{"formula": "fcc silver", "xc": "GFN1-xTB (tight binding)", "shear modulus (Hill average) [GPa]": 22.04, "Young's modulus (Hill average) [GPa]": 62.08, "elastic constant C11 [GPa]": 131.3, "elastic constant C12 [GPa]": 103.7, "elastic constant C44 [GPa]": 30.15, "Poisson's ratio (Hill average)": 0.408, "experiment": "shear modulus 30.3 GPa (fcc), Young's modulus 82.7 GPa (293 K, isotropic aggregate), C11 124 GPa (single crystal, 300 K), C12 93.4 GPa (fcc, 298 K), C44 46.1 GPa, Poisson's ratio 0.38 (298 K)"}
{"formula": "C3HfN3Zr5", "sg": "Cm, no. 8", "xc": "PET-OMAD-S (machine-learned potential)", "shear modulus (Hill average) [GPa]": 152.0, "Young's modulus (Hill average) [GPa]": 374.1, "Poisson's ratio (Hill average)": 0.231, "longitudinal speed of sound in a polycrystal [km/s]": 7.324, "transverse speed of sound in a polycrystal [km/s]": 4.332, "elastic Debye temperature [K]": 621.0}
{"formula": "C3Ta2V", "sg": "P-3m1, no. 164", "xc": "PET-OMat-S (machine-learned potential)", "shear modulus (Hill average) [GPa]": 188.2, "Young's modulus (Hill average) [GPa]": 466.2, "elastic constant C11 [GPa]": 536.6, "elastic constant C12 [GPa]": 174.8, "elastic constant C13 [GPa]": 186.9, "elastic constant C33 [GPa]": 508.9}
{"formula": "Ni2Pd2Pt3", "sg": "R3m, no. 160", "xc": "EAM (force field)", "shear modulus (Hill average) [GPa]": 58.89, "Young's modulus (Hill average) [GPa]": 161.7, "elastic constant C11 [GPa]": 307.0, "elastic constant C12 [GPa]": 174.3, "elastic constant C13 [GPa]": 159.5, "elastic constant C33 [GPa]": 303.4}
{"formula": "ClF3Sr2", "sg": "R3m, no. 160", "xc": "SevenNet-0 (machine-learned potential)", "shear modulus (Hill average) [GPa]": 19.82, "Young's modulus (Hill average) [GPa]": 51.42, "elastic constant C11 [GPa]": 84.20, "elastic constant C12 [GPa]": 32.45, "elastic constant C13 [GPa]": 26.39, "elastic constant C33 [GPa]": 52.75}
{"formula": "Ti4InAlO2", "sg": "P-6m2", "xc": "MACE-MPA-0 (machine-learned potential)", "shear modulus (Hill average) [GPa]": 69.91, "Young's modulus (Hill average) [GPa]": 182.4, "elastic constant C11 [GPa]": 218.1, "elastic constant C12 [GPa]": 97.04, "elastic constant C13 [GPa]": 130.6, "elastic constant C33 [GPa]": 269.9}
{"formula": "face-centered cubic rhodium", "xc": "SevenNet-0 (machine-learned potential)", "shear modulus (Hill average) [GPa]": 62.71, "Young's modulus (Hill average) [GPa]": 173.8, "elastic constant C11 [GPa]": 300.7, "elastic constant C12 [GPa]": 228.9, "elastic constant C44 [GPa]": 91.04, "Poisson's ratio (Hill average)": 0.386, "experiment": "shear modulus 154.2 GPa, Young's modulus 386.4 GPa (fcc, annealed), C11 412.6 GPa (single crystal, 300 K), C12 194 GPa (fcc, 300 K), C44 184 GPa (fcc, 300 K), Poisson's ratio 0.26 (fcc, 298 K, annealed)"}
{"formula": "MgSnSi2O7", "sg": "C2", "xc": "SevenNet-l3i5 (machine-learned potential)", "shear modulus (Hill average) [GPa]": 63.97, "Young's modulus (Hill average) [GPa]": 168.0}
{"formula": "GeHfO8Si2", "sg": "Pm, no. 6", "xc": "MACE-MPA-0 (machine-learned potential)", "shear modulus (Hill average) [GPa]": 146.6, "Young's modulus (Hill average) [GPa]": 365.0}
{"formula": "Ag2Ba2CSe", "sg": "P-6m2, no. 187", "xc": "PET-MAD-S 1.6 (machine-learned potential)", "shear modulus (Hill average) [GPa]": 9.97, "Young's modulus (Hill average) [GPa]": 27.67, "elastic constant C11 [GPa]": 72.67, "elastic constant C12 [GPa]": 64.43, "elastic constant C13 [GPa]": 24.94, "elastic constant C33 [GPa]": 40.45}
{"formula": "zinc blende beryllium oxide", "xc": "r2SCAN+D4", "shear modulus (Hill average) [GPa]": 166.6, "Young's modulus (Hill average) [GPa]": 400.3, "elastic constant C11 [GPa]": 360.9, "elastic constant C12 [GPa]": 154.6, "elastic constant C44 [GPa]": 229.8, "experiment": "BeO (P63mc): Young's modulus 345 GPa; BeO (wurtzite, P63mc): shear modulus 167 GPa"}
{"formula": "Al2InSb3", "sg": "I-4m2, no. 119", "xc": "PET-MAD-S 1.6+D3(BJ) (machine-learned potential)", "shear modulus (Hill average) [GPa]": 23.84, "Young's modulus (Hill average) [GPa]": 61.61, "elastic constant C11 [GPa]": 86.83, "elastic constant C12 [GPa]": 22.87, "elastic constant C13 [GPa]": 39.04, "elastic constant C33 [GPa]": 69.23}
{"formula": "As2Ga2InP", "sg": "P3m1, no. 156", "xc": "DFT-r2SCAN", "shear modulus (Hill average) [GPa]": 40.92, "Young's modulus (Hill average) [GPa]": 102.6, "elastic constant C11 [GPa]": 127.7, "elastic constant C12 [GPa]": 40.75, "elastic constant C13 [GPa]": 34.98}
{"formula": "L12 Pt3Sc", "xc": "SevenNet-0 (machine-learned potential)", "shear modulus (Hill average) [GPa]": 42.00, "Young's modulus (Hill average) [GPa]": 116.7, "elastic constant C11 [GPa]": 231.8, "elastic constant C12 [GPa]": 146.2, "elastic constant C44 [GPa]": 41.49, "Poisson's ratio (Hill average)": 0.389}
{"formula": "cadmium tetraphosphide", "sg": "P2_1/c, no. 14", "xc": "SevenNet-l3i5 (machine-learned potential)", "shear modulus (Hill average) [GPa]": 16.29, "Young's modulus (Hill average) [GPa]": 44.58, "Poisson's ratio (Hill average)": 0.368, "longitudinal speed of sound in a polycrystal [km/s]": 4.577, "transverse speed of sound in a polycrystal [km/s]": 2.088, "elastic Debye temperature [K]": 253.9}
{"formula": "Ge2O8SiSn", "sg": "Immm, no. 71", "xc": "MACE-MPA-0 (machine-learned potential)", "shear modulus (Hill average) [GPa]": 114.8, "Young's modulus (Hill average) [GPa]": 290.9, "Poisson's ratio (Hill average)": 0.267, "longitudinal speed of sound in a polycrystal [km/s]": 7.886, "transverse speed of sound in a polycrystal [km/s]": 4.449, "elastic Debye temperature [K]": 683.5}